First-principles data

In the lab, AlLiSi2O6 (C2/c) shows a volume of 9.71 Å³/atom (54 K, diffraction). r²SCAN gives AlLiSi2O6 in No. 18 a volume of 12.7 Å³ per atom.